DFT results

CaBa2TeO6 (space group Fm-3m, #225) by PBEsol (remark: without LO-TO splitting) → highest-frequency Γ mode without LO–TO splitting 735 1/cm; vs experiment: highest zone-centre phonon = 748 cm⁻¹ (powder, Raman)
SnInAuPd3 (space group P3m1, #156) by MACE-MPA-0 (machine-learned potential) (remark: without LO-TO splitting) → highest-frequency Γ mode without LO–TO splitting 156 1/cm